DFT (LDA) gives Ga2AlP2As (P3m1) a formation energy of -0.42 eV per atom.
DFT (LDA) predicts that chalcopyrite silver aluminum telluride (remark: doubtful: it includes the strain energy of another functional's geometry) has a formation energy of -0.28 eV per atom.
SevenNet-0+D3(BJ) (machine-learned potential) gives a two-dimensional structure of manganese disulfide (P1̄, triclinic) (1L nanosheet) (remark: doubtful) a formation energy of -0.58 eV per atom.
DFT-PBEsol predicts that Al2InGa3AsN5 (P3) has a formation energy of -0.59 eV per atom.
RPBE gives a sheet of Ta2Rh2TeS7 (remark: doubtful: it includes the strain energy of another functional's geometry) a formation energy of -0.74 eV per atom.
SCAN predicts that ScAl₂InO₆ (Cm, monoclinic) has a formation energy of -3.01 eV per atom.
DFT-PBEsol gives Sn₃Te₂ (P2₁/m, monoclinic) (remark: doubtful: it includes the strain energy of another functional's geometry) a formation energy of -0.08 eV per atom.
revPBE gives WMoO6 (P4mm) a formation energy of -1.91 eV per atom.
r2SCAN+rVV10 predicts that Hf₂WTi₂C₅ (R3m, rhombohedral) has a formation energy of -0.87 eV per atom.
DFT-PBE gives magnesium hafnate (C2/m, monoclinic) a formation energy of -3.14 eV per atom.
DFT-r2SCAN predicts that ZrSnO₄ (I4₁/a, tetragonal) (remark: doubtful: it includes the strain energy of another functional's geometry) has a formation energy of -2.79 eV per atom.
optB88-vdW predicts that Ti₄AgCu (P4/mmm, tetragonal) (remark: doubtful: it includes the strain energy of another functional's geometry) has a formation energy of -0.09 eV per atom.
DFT (LDA) gives spinel tricobalt tetrasulfide (remark: doubtful: it includes the strain energy of another functional's geometry) a formation energy of -0.70 eV per atom. In experiments on it, the formation enthalpy is -359.2 kJ/mol (298 K).
rev-vdW-DF2 predicts that ordered TlAl₀.₅In₀.₅Se₂ (I4̄2m, tetragonal) (remark: doubtful: it includes the strain energy of another functional's geometry) has a formation energy of -0.63 eV per atom.
DFT (LDA) gives NiSnAs2 (R3m) (remark: doubtful: it includes the strain energy of another functional's geometry) a formation energy of 0.09 eV per atom.
PET-MAD-S 1.6 (machine-learned potential) predicts that α-AgF2 (Pbca) (remark: doubtful: it includes the strain energy of another functional's geometry) has a formation energy of -1.31 eV per atom. Measurements on it find a formation enthalpy of -370 kJ/mol (298 K).
PW91 gives a two-dimensional structure of ordered ZrTe₁.₅Se₀.₅ (remark: doubtful: it includes the strain energy of another functional's geometry) a formation energy of -1.01 eV per atom.
r2SCAN+rVV10 gives SnSi3C2Ge2 (Pm) (remark: doubtful: it includes the strain energy of another functional's geometry) a formation energy of 0.34 eV per atom.
PET-OMat-S (machine-learned potential) predicts that ordered Sc₀.₅In₀.₅N (P2/m, monoclinic) has a formation energy of -0.82 eV per atom.
DFT-PBEsol predicts that NiAl₂ (C2/m, monoclinic) has a formation energy of -0.38 eV per atom.
AM05 predicts that a two-dimensional structure of Zn₄Pb₃GeO₈ has a formation energy of -1.00 eV per atom.
MACE-MPA-0 (machine-learned potential) predicts that VW₂Si₆ (C2/m, monoclinic) has a formation energy of -0.40 eV per atom.
DFT-PBEsol gives ReCoB (Pnma, orthorhombic) a formation energy of -0.34 eV per atom.
DFT-PBEsol gives alpha-HGaO₂ a formation energy of -1.67 eV per atom. Experimentally, HGaO2 (Pnma) has a formation enthalpy of -705.1 kJ/mol (powder, from solubility measurements and heat-capacity entropy).